Calculated properties

formula; symmetry; system; experiment; method; remark; result
Zr2MoAu; P4/mmm, tetragonal; -; -; DFT (LDA); -; "D(E) averaged from about 0.2 eV below to about 0.2 eV above EF 0.771 states/eV per atom; average Fermi velocity 4.029 10⁵ m/s"
Sr4In6O12S; I-43m, cubic; -; -; DFT (LDA); -; calculated smallest direct gap 1.386 eV
Sr2PdO3; Immm, orthorhombic; -; -; vdW-DF-cx; -; calculated band-gap energy 0.18 eV
Y6Sc2CN; P4/mmm; -; -; SevenNet-0 (machine-learned potential); -; cell volume per atom 24.4 Å^3/atom
SnGeO4; Cm, monoclinic; -; -; LAK; -; formation energy from the elements -1.75 eV/atom
Zr3TaSe8; C2/m, monoclinic; -; -; SevenNet-0 (machine-learned potential); doubtful: it includes the strain energy of another functional's geometry; relative energy vs. R-3m ordering 0.371 meV/atom
ReFe6Ge6; P6/mmm, hexagonal; -; -; PBEsol+DMFT; -; "long-time d-shell moment in the paramagnet (maximum over sites) 1.316 μ_B; largest instantaneous d-shell magnetic moment 2.068 μ_B; quasiparticle mass enhancement factor m*/mb 3.231"
Pb7Se3Te4; R3m, rhombohedral; -; -; vdW-DF-C09; -; calculated band-gap energy 0.63 eV
Pb3S2Se; C2/c, monoclinic; -; -; DFT-PBEsol; -; cell volume per atom 26.6 Å^3/atom
MnP-type VS; -; -1.6% equibiaxial strain in (010); "VS (Pnma): a = 5.854, b = 3.31, c = 5.825 Å (diffraction, on the paper's own axes); unstrained VS (phase not stated): density 4.89 g/cm³"; DFT-r2SCAN; -; "unit-cell edge length a 5.757 Å; b-axis length 3.254 Å; c 5.668 Å; mass density 5.193 g cm⁻³; nearest-neighbor distance averaged over all atoms 2.307 Å; d_min(S–first shell) 2.307 Å"
TiSi; P4/mmm; -; -; rev-vdW-DF2; doubtful: the cell is unstable against strain in DFT; "stiffness matrix element C11 245.6 GPa; stiffness matrix element C12 50.05 GPa; stiffness matrix element C13 103.5 GPa; stiffness matrix element C33 259.0 GPa; stiffness matrix element C44 77.19 GPa"
MgSn2O3; C2/m, monoclinic; -3% equibiaxial strain in (001); -; DSH; -; calculated smallest direct gap 2.827 eV
C3H5ClN2O; P21/c, monoclinic; -; -; r²SCAN+D3(BJ); doubtful; orientationally averaged effective hole mass (harmonic average) 3.526 m₀
NbAs; I41md, tetragonal; -; density 7.93 g/cm³ (tetragonal), a = 3.452, c = 11.68 Å (NbAs type); DFT-r2SCAN; -; "mass density 7.925 g cm⁻³; nearest-neighbor distance averaged over all atoms 2.624 Å; unit-cell edge length a 3.456 Å; c 11.77 Å; average distance from the As site to its 6 nearest neighbors 2.627 Å"
Fe2Co2Cu5Au3; Cm, monoclinic; -; -; HSE12s; -; calculated band-gap energy 0.00 eV
LaNi2TaO6; R3, rhombohedral; -; -; DFT-r2SCAN; -; net magnetization 0.00 μ_B/atom